Calculations on ordered Ga0.5Al0.5N [#156] (-0.5% strain applied along the [1-100] axis) with DFT (PBEsol) (remark: without LO-TO splitting) yield a highest Γ-point phonon frequency of 701 cm^-1.

With DFT (r2SCAN), we obtain for Nb2SnBa3O9 [#123] a heat of formation of -2.9 eV atom⁻¹.

With optB88-vdW, we obtain for Cd8STe7 [Pmmm] a computed band gap Eg of 0.0 eV.

Measurements on La2O3 (C-form, Ia-3) find an optical gap of 5.6 eV (film, onset of strong absorption, UV absorption edge). Calculations on lanthanum oxide (La2O3) [#164] (in the Y2O3 lattice) with SCAN yield a computed smallest direct gap of 4.217 eV.

Calculations on Ni3CoGe2Si2 [#6] ((010) biaxial strain, ε = +1.6%) with DFT (PBE) yield a lattice parameter a of 5.452 Å, a unit cell dimension b of 3.203 Å, a unit-cell parameter c of 5.917 Å, a volumetric mass density of 7.013 g/cc, a mean nearest-neighbour (NN) spacing of 2.323 Å and a minimum distance from Si to its nearest neighbors of 2.277 Å.

With DFT (PBE), we obtain for Mg3N [#182] a computed band gap Eg of 0.0 eV.

With DFT (PBE), we obtain for NbTaLi2O6 [#146] an atomic volume of 11 Å³/atom.

Measurements on CuAlSe2 (I-42d) find a volume of 21.54 Å³/atom (diffraction). Calculations on chalcopyrite copper aluminum diselenide with DFT (PBEsol) yield an atomic volume of 21 Å³/atom.